Calculated properties

* Y9HgTaMo5O32 (space group P2): HSE computed least direct gap 2.58 eV
* Ca5Al2Sb6 (space group Pbam): r2SCAN with the gap of HSE06, with independent particles film's extinction coefficient k at 365 nm 2.36, film's refractive index n at 365 nm 3.95
* V3C2H (space group No. 166): phonons alone in r2SCAN, at 300 K mean free path of electrons at 300 K in r2SCAN 3.4 nm
* HfTi3Ir4Sn4 (space group P-43m): r²SCAN largest atomic moment 0.59 μB, magnetisation 0.16 T, size of the spin polarisation at Fermi level 41 %, lead of parallel spins over the best other order 12 meV per magnetic atom
* MgCdZn2Te4 (space group I-42m): DD-r2SCANH with spin-orbit coupling excess of the least direct gap over the band gap by DD-r2SCANH 0.00 eV
* Pb4Sb2Te (space group No. 166): r²SCAN volume 34.0 Å³/atom
* LuCu2ScO4 (space group No. 164): r2SCAN+U shear modulus 42 GPa, Young's modulus 114 GPa
* Mo2SiSe2S4 (space group No. 164): optB86b-vdW energy of formation -0.75 eV/atom
* Bi2SnS4 (space group R-3m), wavelength: 940, thickness: 800, diameter: 10, bias: 2.8, gap: HSE06, bands: hse06: AMSET (on HSE06's bands) mobility of electrons in the photodiode 113.0 cm²/(V s), mobility of holes in the photodiode 44.8 cm²/(V s)
* MgMnV(BO3)2 (space group No. 34): r²SCAN volume 9.8 Å³/atom
* Sc2ZrC4 (space group No. 123): r²SCAN energy of formation -0.63 eV/atom
* AgMg2InS4 (space group Cmmm), Mg on In's site: a hydrogen-like model (on r2SCAN+rVV10's band mass) (remark: a hydrogen-like estimate) defect's acceptor level, above the valence-band top 0.01 eV, defect's deepest level, from the nearer band edge 0.01 eV
* Na2HgSnS4 (space group No. 82), bands: hse06, direction: fastest, kelvin: 300, field: 100, length: 50, screening: 0.0439: ensemble Monte Carlo (on r2SCAN's valleys corrected by HSE06, with an input set by hand) (remark: with an input chosen by hand) maximum drift velocity of electrons 1.15 10⁷ cm/s, field at which electrons reach 90% of their maximum velocity 45 kV/cm, drift velocity of electrons at 100 kV/cm 1.04 10⁷ cm/s, mean energy of electrons at 100 kV/cm 0.406 eV, mean velocity of electrons over their first 50 nm at 100 kV/cm 1.53 10⁷ cm/s, electron mobility along the field by Monte Carlo 310 cm²/(V s)
* ordered PtSe0.5S0.5 (space group No. 115): r²SCAN shear modulus 30 GPa, Young's modulus 82 GPa
* ScNb (space group No. 221): r²SCAN computed band gap 0.00 eV
* Ga8ON7 (space group No. 156): r²SCAN bulk modulus 180 GPa
* lepidocrocite-type VO(OH) (space group No. 36): r2SCAN+rVV10 density 3.84 g/cm³, energy above competing phases 33 meV/atom, cohesive energy 5.32 eV/atom; vs measured: VO(OH) (montroseite, Pnma): density 4 g/cm³
* Ca3Mg6Ge2Si3 (space group No. 176): r²SCAN energy of formation -0.42 eV/atom
* Ge4Si (space group P41212): r²SCAN bulk modulus 74 GPa
* (0001)-oriented ZnMnMo3O8 surface (space group No. 186): r2SCAN+U (remark: may be polar) surface energy 0.99 J/m2
* CrIr2V3O12 (space group No. 74): r2SCAN+U density 5.30 g/cm³, energy above competing phases 73 meV/atom
* (1 0 -1)-oriented Rb3Au3Zn4 surface (space group No. 11): r²SCAN work function 2.94 eV
* Zn2Te3O8 (space group C2/c): HSE computed band gap 4.75 eV; vs measured: band gap 3.75 eV (single crystal, optical absorption)
* GeSbSe (space group Pnna), temperature: 600, bands: hse06, doping: 19: Boltzmann transport with scattering in proportion to the density of states (r2SCAN's bands fitted to HSE06's, with spin-orbit coupling) Seebeck coefficient with 10¹⁹ electrons per cm³ at 600 K, with scattering in proportion to the density of states -287 μV/K, Seebeck coefficient with 10¹⁹ holes per cm³ at 600 K, with scattering in proportion to the density of states 352 μV/K